According to DFT-r2SCAN, HfZrRhCu (space group Amm2) has a principal EFG component Vzz at the Hf site of -7.14 ×10²¹ V/m², a Hf quadrupolar asymmetry parameter ηQ of 0.29, an absolute value of eQV_zz/h at the hafnium nucleus of 581 MHz, a frequency of the uppermost Hf NQR line of 124 MHz, a principal EFG component Vzz at the Zr site of -5.18 ×10²¹ V/m² and a Zr quadrupolar asymmetry parameter ηQ of 0.06.
In experiments on AuF5 (Pnma), the volume is 14.22 Å³/atom (diffraction). At the r2SCAN+rVV10 level, AuF5 (space group C2/c) shows a cell volume per atom of 13.6 Å³/atom.
At the DFT-r2SCAN level, BaCuSF (space group P4/nmm, #129) shows an electron effective mass for density of states calculations of 0.60 m_e, an effective conduction band density of states (300 K) of 1.2e+19 cm⁻³, a spacing of the two lowest CBs of 0.39 eV, a hole effective mass mh* of 1.3 m_e, a DOS effective mass m*_DOS (holes) of 4.3 m_e and an effective density of states in the valence band at room temperature of 2.3e+20 cm⁻³.
According to DFT-r2SCAN, Au3ZnGa2 (space group Pmmn, #59) has a hyperbolic window width of 0.00 eV and a mean interband ε″ (800–2500 nm) of 49.
At the r2SCAN+U level, KVPO4·H2O (space group Pmn2_1, #31) shows an energy above the convex hull of 20 meV per atom and a mass per unit volume of 3.01 g/cm3.
At the DFT-r2SCAN level, YCu2S3 (space group C2/m) shows a ρλ product along the least favorable axis of 43.8 ×10⁻¹⁶ Ω m².
At the DFT-r2SCAN level, Ce(BH4)3 (space group Fm-3c) shows a principal EFG component Vzz at the B site of -0.187 ×10²¹ V/m², a B quadrupolar asymmetry parameter ηQ of 0.00, an absolute value of eQV_zz/h at the boron nucleus of 0.183 MHz, a frequency of the uppermost B NQR line of 0.092 MHz, a principal EFG component Vzz at the H site of 1.74 ×10²¹ V/m² and a H quadrupolar asymmetry parameter ηQ of 0.17.
According to DFT-r2SCAN, Ag2BiF6 (space group Pmn2_1, #31) has a 2p-projected electron count per F site in the occupied bands of 5.7 and a barycentre of the filled part of the F 2p band referenced to the Fermi energy of -4.04 eV.
According to DFT-r2SCAN, CuV2Se4 (space group Fd-3m, #227) has a real part of the dielectric constant at a wavelength of 633 nm of 5.9 and an imaginary relative permittivity (2nk) at 633 nm of 5.5.
According to r2SCAN+rVV10, CdIn6Br8 (space group R-3, #148) has a mean Bader atomic volume of cadmium of 16.6 Å^3, a mean Bader atomic volume of indium of 31.4 Å^3 and a mean Bader atomic volume of bromine of 36.0 Å^3.
At the DFT-r2SCAN level, Zr2Ir3Al9 (space group Cmcm, #63) shows an elastic stiffness constant C11 of 320 GPa, an elastic stiffness constant C12 of 94.9 GPa, an elastic stiffness constant C13 of 78.9 GPa, an elastic stiffness constant C22 of 324 GPa, an elastic stiffness constant C23 of 81.5 GPa and an elastic stiffness constant C33 of 287 GPa.
According to r2SCAN+rVV10, Hg2GaBr (space group P2_1/m, #11) has a mean Bader atomic volume of mercury of 26.6 Å^3, a mean Bader atomic volume of gallium of 20.5 Å^3 and a mean Bader atomic volume of bromine of 31.6 Å^3.
At the DFT-r2SCAN level, LaPd3Ga2 (space group P6/mmm, #191) shows an incompressibility of 126 GPa.
According to DFT-r2SCAN, Cs2GeP4O13 (space group P-1) has a 5p-projected electron count per Cs site in the occupied bands of 6.0, a Cs 5p-band center vs. VBM (occupied states) of -5.29 eV, a 4s-projected electron count per Ge site in the occupied bands of 0.6, a Ge 4s-band center vs. VBM (occupied states) of -9.60 eV, a 4p-projected electron count per Ge site in the occupied bands of 1.0 and a Ge 4p-band center vs. VBM (occupied states) of -6.52 eV.
At the r2SCAN+rVV10 level, Ba2Ag4GeBi3 (space group P-4m2, #115) shows an imaginary part of the interband dielectric function at 0.5 eV of 52, an imaginary part of the interband dielectric function at 0.75 eV of 25, an imaginary part of the interband dielectric function at 1 eV of 17, an imaginary part of the interband dielectric function at 1.25 eV of 12, an imaginary part of the interband dielectric function at 1.5 eV of 7.0 and an imaginary part of the interband dielectric function at 2 eV of 11.
At the r2SCAN+rVV10 level, orthorhombic LiInSe2 shows a me* of 0.27 m_e.
According to DFT-r2SCAN, CrPd9Bi2 (space group P4/mmm) has a magnitude of the Cr spin magnetic moment with spin-orbit coupling of 3.50 Bohr magnetons.
At the r2SCAN+rVV10 level, Ag2GaSnTe4 (space group Fmm2, #42) shows a D(EF) of 0.24 per eV per atom.
According to DFT-r2SCAN, TiMo2 (space group Fmmm) has a hyperbolic window width of 0.00 eV and a mean interband ε″ (800–2500 nm) of 39.
According to r2SCAN+rVV10, SrLaCuTeS2 (space group Cmcm) has a calculated minimum vertical gap between the valence and conduction bands of 1.23 eV and a calculated energy gap including spin-orbit interaction of 1.19 eV.
At the DFT-r2SCAN level, Sc6PtP2Se3 (space group C2/m, #12) shows a ρλ product along the least favorable axis of 32.4 ×10⁻¹⁶ Ω m².
At the r2SCAN+U level, Sc7V9O24 (space group P1) shows a mean Bader atomic volume of scandium of 8.5 Å^3, a mean Bader atomic volume of vanadium of 8.4 Å^3 and a mean Bader atomic volume of oxygen of 12.8 Å^3.
At the DFT-r2SCAN level, CoNi7Cu4 (space group P-3m1, #164) shows an E_form of 0.03 eV atom⁻¹.
At the DFT-r2SCAN level, Sr2Ag3ZnSn4 (space group P-4m2) shows a calculated energy gap including spin-orbit interaction of 0.00 eV.
According to DFT-r2SCAN, ordered CoSb0.75As0.25 (space group Pmm2, #25) has a 4s-projected electron count per As site in the occupied bands of 1.7, a barycentre of the filled part of the As 4s band referenced to the Fermi energy of -11.58 eV, a 4p-projected electron count per As site in the occupied bands of 3.6 and a barycentre of the filled part of the As 4p band referenced to the Fermi energy of -4.04 eV.
At the r2SCAN+U level, VO2 (space group I4/m, #87) shows an electron effective mass for density of states calculations of 4.5 m_e, an effective conduction band density of states (300 K) of 2.4e+20 cm⁻³, a CB1–CB2 separation within the CBM spin channel of 0.06 eV, an energy distance to the bottom of the conduction band of opposite spin of 0.82 eV, a hole effective mass mh* of 1.9 m_e and a DOS effective mass m*_DOS (holes) of 1.9 m_e.
At the DFT-r2SCAN level, Ag2PS3 (space group P212121) shows a hole mass along the a-axis of 1.1 m_e, a hole effective mass along c of 5.9 m_e and a hole effective mass along the b axis of 7.0 m_e.
At the DFT-r2SCAN level, LaCu4Ga8 (space group I4/mmm, #139) shows an imaginary part of the interband dielectric function at 3 eV of 16 and an imaginary part of the interband dielectric function at 5 eV of 7.9.
At the r2SCAN+rVV10 level, Cs2Pd3Te4 (space group Fmmm, #69) shows a principal EFG component Vzz at the Cs site of 6.20 ×10²¹ V/m², a Cs quadrupolar asymmetry parameter ηQ of 0.67, an absolute value of eQV_zz/h at the cesium nucleus of 0.514 MHz, a frequency of the uppermost Cs NQR line of 0.105 MHz, a principal EFG component Vzz at the Te site of 1.22 ×10²¹ V/m² and a Te quadrupolar asymmetry parameter ηQ of 0.80.
At the DFT-r2SCAN level, Sr2Pt4InSb3 (space group P-4m2, #115) shows an avg. Bader charge (Sr) of 1.45 e, an avg. Bader charge (Pt) of -1.10 e, an avg. Bader charge (In) of 0.58 e and an avg. Bader charge (Sb) of 0.31 e.
At the r2SCAN+U+rVV10 level, FeAuBr3Cl (space group P1) shows an effective mass of electrons in the [110] direction of 9.1 m_e.
According to r2SCAN shifted to the HSE06 gap + SOC, BiSeAt (space group P3m1, #156) has a calculated absorption edge offset above Eg of 0.06 eV, a direct absorption edge (α = 10 μm⁻¹) of 0.68 eV, a coefficient of direct absorption for 589 nm light of 36 per μm and a maximum theoretical PV efficiency for a 0.5-micrometer-thick absorber (direct absorption only) of 11.3 %.